DFT results

formula, space group, method, remark, result, expt.
ScNbMn2Si2, "P-62m, hexagonal", r²SCAN, -, maximum atomic magnetic moment μ_max 3.12 Bohr magnetons; μ_0M_s 0.00 T; magnitude of the spin polarisation of the Fermi-level density of states 0.0 %; energy change from FM to the most stable non-FM ordering -11 meV per magnetic atom, -
NaLa2FeO6, "P2_1/c, monoclinic", r²SCAN+U, -, maximum atomic magnetic moment μ_max 2.69 Bohr magnetons; μ_0M_s 0.00 T; energy change from FM to the most stable non-FM ordering -2 meV per magnetic atom, -
Li2VO3, "P-1, triclinic", r²SCAN+U, -, maximum atomic magnetic moment μ_max 0.77 Bohr magnetons; μ_0M_s 0.00 T; energy change from FM to the most stable non-FM ordering -6 meV per magnetic atom, -
KNiO2, P41212, r²SCAN+U, -, maximum atomic magnetic moment μ_max 1.80 Bohr magnetons; μ_0M_s 0.00 T; energy change from FM to the most stable non-FM ordering -205.8 meV per magnetic atom, -
NaCrSe2, "Fd-3m, cubic", r²SCAN, -, maximum atomic magnetic moment μ_max 3.02 Bohr magnetons; μ_0M_s 0.43 T; energy change from FM to the most stable non-FM ordering 27 meV per magnetic atom, "NaCrSe2 (R-3m): ordered moment 2.36 μB (for Cr, powder neutron diffraction), saturation moment per atom 0.75 μB (single crystal, in a saturating field, 2 K, SQUID magnetometry)"
Na7Cu2F11, "P-1, triclinic", r²SCAN, -, maximum atomic magnetic moment μ_max 0.75 Bohr magnetons; μ_0M_s 0.00 T; energy change from FM to the most stable non-FM ordering -4 meV per magnetic atom, -
Ti3In, Pm-3m, r²SCAN, -, maximum atomic magnetic moment μ_max 1.25 Bohr magnetons; μ_0M_s 0.72 T; magnitude of the spin polarisation of the Fermi-level density of states 27 %; energy change from FM to the most stable non-FM ordering 22.8 meV per magnetic atom, -
Sr2MnUO6, "Fm-3m, cubic", r²SCAN+U, -, maximum atomic magnetic moment μ_max 4.06 Bohr magnetons; μ_0M_s 0.40 T; energy change from FM to the most stable non-FM ordering 2 meV per magnetic atom, -
LiNiAc2O6, Fm-3m, r²SCAN, -, maximum atomic magnetic moment μ_max 0.15 Bohr magnetons; μ_0M_s 0.10 T; magnitude of the spin polarisation of the Fermi-level density of states 97 %; energy change from FM to the most stable non-FM ordering 5 meV per magnetic atom, -
Sc3Fe2Si3, "Cmcm, orthorhombic", r²SCAN, -, maximum atomic magnetic moment μ_max 1.81 Bohr magnetons; μ_0M_s 0.00 T; magnitude of the spin polarisation of the Fermi-level density of states 0.0 %; energy change from FM to the most stable non-FM ordering -85 meV per magnetic atom, -
LiTiSi2O6 pyroxene, -, r²SCAN+U, -, maximum atomic magnetic moment μ_max 0.70 Bohr magnetons; μ_0M_s 0.00 T; energy change from FM to the most stable non-FM ordering -270.1 meV per magnetic atom, -
VMnP8, "C2, monoclinic", r²SCAN+rVV10, -, maximum atomic magnetic moment μ_max 0.72 Bohr magnetons; μ_0M_s 0.03 T; magnitude of the spin polarisation of the Fermi-level density of states 48 %; energy change from FM to the most stable non-FM ordering -10.3 meV per magnetic atom, -
NaYFe2O6, "P2_1, monoclinic", r²SCAN+U, -, maximum atomic magnetic moment μ_max 3.68 Bohr magnetons; μ_0M_s 0.00 T; energy change from FM to the most stable non-FM ordering -9.8 meV per magnetic atom, -
Y2NiOsO6, "P2_1/c, monoclinic", r²SCAN, -, maximum atomic magnetic moment μ_max 1.55 Bohr magnetons; μ_0M_s 0.00 T, -
Li2Fe2(SO4)2F3, "P1, triclinic", r²SCAN+U, -, maximum atomic magnetic moment μ_max 3.97 Bohr magnetons; μ_0M_s 0.06 T; energy change from FM to the most stable non-FM ordering -26 meV per magnetic atom, -
K2CoPdF6, "P2_1/c, monoclinic", r²SCAN+U, -, maximum atomic magnetic moment μ_max 2.57 Bohr magnetons; μ_0M_s 0.08 T; energy change from FM to the most stable non-FM ordering -134 meV per magnetic atom, -
Cs2CoCrO4, I-4, r²SCAN+rVV10, -, maximum atomic magnetic moment μ_max 2.34 Bohr magnetons; μ_0M_s 0.08 T; energy change from FM to the most stable non-FM ordering -87 meV per magnetic atom, -
ZrCo4P2, "P4_2/mnm, tetragonal", GGA-PBEsol, the magnetic order is undecided, maximum atomic magnetic moment μ_max 0.22 Bohr magnetons; μ_0M_s 0.13 T; magnitude of the spin polarisation of the Fermi-level density of states 8 %; energy change from FM to the most stable non-FM ordering 1 meV per magnetic atom, -
KNiCoSe3, C2221, r²SCAN, -, maximum atomic magnetic moment μ_max 2.06 Bohr magnetons; μ_0M_s 0.00 T; magnitude of the spin polarisation of the Fermi-level density of states 0.0 %; energy change from FM to the most stable non-FM ordering -22.3 meV per magnetic atom, -
MgMn2P2, "P-3m1, trigonal", r²SCAN, -, maximum atomic magnetic moment μ_max 3.77 Bohr magnetons; μ_0M_s 0.00 T; energy change from FM to the most stable non-FM ordering -434 meV per magnetic atom, -
CuCrSnSe4, "Imma, orthorhombic", r²SCAN, -, maximum atomic magnetic moment μ_max 2.93 Bohr magnetons; μ_0M_s 0.00 T; energy change from FM to the most stable non-FM ordering -16 meV per magnetic atom, -
Eu3IF5, "P-6m2, hexagonal", r²SCAN+rVV10, -, maximum atomic magnetic moment μ_max 6.74 Bohr magnetons; μ_0M_s 1.56 T; energy change from FM to the most stable non-FM ordering 1 meV per magnetic atom, -
lithium manganese(III) oxide (LiMnO2), "C2, monoclinic", r²SCAN, -, maximum atomic magnetic moment μ_max 3.21 Bohr magnetons; μ_0M_s 0.00 T; energy change from FM to the most stable non-FM ordering -32 meV per magnetic atom, "LiMnO2 (Pmmn): ordered moment 3.69 μB (for Mn, 11 K, neutron powder diffraction)"
K3Ni2F10, "Pmmm, orthorhombic", r²SCAN+U, the magnetic order is undecided, maximum atomic magnetic moment μ_max 0.78 Bohr magnetons; μ_0M_s 0.05 T; magnitude of the spin polarisation of the Fermi-level density of states 100 %; energy change from FM to the most stable non-FM ordering 0.0 meV per magnetic atom, -
ordered FeAs0.5P0.5, "P2_1/m, monoclinic", r²SCAN, -, maximum atomic magnetic moment μ_max 1.62 Bohr magnetons; μ_0M_s 0.00 T; magnitude of the spin polarisation of the Fermi-level density of states 0.0 %; energy change from FM to the most stable non-FM ordering -122 meV per magnetic atom, -
YFeNi4, "Cmmm, orthorhombic", GGA-PBEsol, -, maximum atomic magnetic moment μ_max 2.52 Bohr magnetons; μ_0M_s 0.57 T; magnitude of the spin polarisation of the Fermi-level density of states 41 %; energy change from FM to the most stable non-FM ordering 99 meV per magnetic atom, YFeNi4 (P6/mmm): saturation moment per atom 0.597 μB
LiMn2AsO6, "R3, rhombohedral", r²SCAN+U, -, maximum atomic magnetic moment μ_max 4.13 Bohr magnetons; μ_0M_s 0.00 T; energy change from FM to the most stable non-FM ordering -1 meV per magnetic atom, -
Cr2MnFeP4, Cc, r²SCAN, -, maximum atomic magnetic moment μ_max 2.05 Bohr magnetons; μ_0M_s 0.80 T; magnitude of the spin polarisation of the Fermi-level density of states 31 %; energy change from FM to the most stable non-FM ordering 30.2 meV per magnetic atom, -
Li7Fe7Mo2O16, "C2/m, monoclinic", r²SCAN+U, -, maximum atomic magnetic moment μ_max 3.97 Bohr magnetons; μ_0M_s 0.42 T; energy change from FM to the most stable non-FM ordering -49.7 meV per magnetic atom, -
Mg3Fe9Cr4O24, P1, r²SCAN, the magnetic order is undecided, maximum atomic magnetic moment μ_max 3.82 Bohr magnetons; μ_0M_s 0.33 T; energy change from FM to the most stable non-FM ordering -168 meV per magnetic atom, -
VCoPt, "Imm2, orthorhombic", r²SCAN, -, maximum atomic magnetic moment μ_max 1.64 Bohr magnetons; μ_0M_s 0.00 T; magnitude of the spin polarisation of the Fermi-level density of states 0.0 %; energy change from FM to the most stable non-FM ordering -22 meV per magnetic atom, -
RbCr3As3, "P2_1/m, monoclinic", r²SCAN+rVV10, -, maximum atomic magnetic moment μ_max 2.57 Bohr magnetons; μ_0M_s 0.17 T; magnitude of the spin polarisation of the Fermi-level density of states 70 %; energy change from FM to the most stable non-FM ordering -149 meV per magnetic atom, -